When ScHf4N4 (space group I4/m) is calculated with HSE, the volume is 13 Å³/atom.
When MgHgO2 (space group R-3m) (+1.2% uniaxial strain along [0001]) is calculated with DD-RSH-CAM, the theoretical band gap is 4.0 eV.
We ran PET-MAD-S 1.6 (machine-learned potential) on LaPd2Au4 (space group I4/mmm) and found that its bulk modulus is 122 GPa.
Measurements on unstrained LaBr2 (P63/mmc) find a volume of 33.71 Å³/atom (diffraction). When LaBr2 (space group R3m) ((0001) in-plane biaxial strain of +2.4%) is calculated with rVV10, the volume is 35 Å³/atom.
When Cs2TaOBrF4 (space group I4mm) is calculated with GGA-PBEsol, the hole mass (harmonic mean over directions) is 1.689 m_e.
We ran DD-RSH-CAM on ordered CsRb0.5K0.5ClF (space group P2/m) and found that its theoretical band gap is 9.3 eV.
We ran GGA-PBEsol on CaMg3Se4 (space group Pm-3m) and found that its energy of formation is -1.4 eV/atom.
When RuIr2Zn6Pd3 (space group Cmmm) is calculated with GGA-PBEsol, the theoretical band gap is 0.0 eV.
When BiPSe3 (space group R3m) (3 GPa) is calculated with PET-OMat-S+D3(BJ) (machine-learned potential), the volume is 23 Å³/atom.
When YPt (space group P63/mmc) is calculated with GGA-PBEsol, the theoretical band gap is 0.0 eV.
When PbZn4SSe4 (space group R3m) is calculated with GGA-PBEsol, the volume is 24 Å³/atom.
We ran DD-RSH-CAM on Mn2F3I (space group Cm) (remark: not the ground state) and found that its theoretical band gap is 5.9 eV.
When SrSnC (space group P4/nmm) is calculated with HSE (remark: without LO-TO splitting), the top optical phonon is 716 cm-1.
We ran LDA on MgZnGeO4 (space group Imma) (remark: doubtful: it includes the strain energy of another functional's geometry) and found that its energy of formation is -2.3 eV/atom.
We ran PBEsol+DMFT on CrTiCoSi (space group F-43m) and found that its theoretical band gap is 0.0 eV.
When BaSn2S3 (space group I4/mmm) is calculated with GGA-PBEsol, the lowest optical phonon at the zone centre (negative if imaginary) is -91.18 cm⁻¹, the onset of strong absorption (10 per μm) is 1.216 eV, the reflectance at 589 nm is 44.44 %, the refractive index at 589 nm is 3.943, the extinction coefficient at 589 nm is 1.988 and the refractive index at 193 nm is 1.578.
When AlNbO4 (space group I-4m2) is calculated with M06-SX, the theoretical band gap is 3.7 eV.
When TaRh2B4 (space group Immm) is calculated with PET-OMat-S (machine-learned potential), the energy of formation is -0.5 eV/atom.
When LiYNiSi (space group F-43m) (on the lattice of LiYPdSi) is calculated with r²SCAN, the mean distance to the nearest neighbour is 2.787 Å and the mean distance from the Ni site to its 8 nearest neighbours is 2.787 Å.
We ran HISS on BaIn2Sb (space group P4mm) and found that its bulk modulus is 31 GPa.
When Ti2WNi (space group Fm-3m) is calculated with LDA, the density of states within about 0.2 eV of the Fermi level is 0.478 states/eV per atom and the mean Fermi velocity is 3.194 10⁵ m/s.
We ran r²SCAN on Cr3B4 (space group Immm) and found that its lowest optical phonon at the zone centre (negative if imaginary) is 181.1 cm⁻¹.
We ran GGA-PBEsol on BeZnSe2 (space group R3m) (remark: doubtful: it relaxed to a cell whose proportions differ from the given one's by over 8%) and found that its highest zone-centre vibration of the computed cell is 513.4 cm⁻¹.
When Sc2Si2O7 (C2/m) is measured, the Young's modulus is 229 GPa (beta (type C), ceramic, 300 K, nanoindentation). We ran PET-OMAD-S (machine-learned potential) on thortveitite (Sc2Si2O7) (space group C2/m) and found that its shear modulus (Hill average) is 69.77 GPa, its Young's modulus (Hill average) is 183.3 GPa, its highest zone-centre vibration of the computed cell is 1128 cm⁻¹, its Poisson's ratio (Hill average) is 0.314, its longitudinal speed of sound in a polycrystal is 8.705 km/s and its transverse speed of sound in a polycrystal is 4.534 km/s.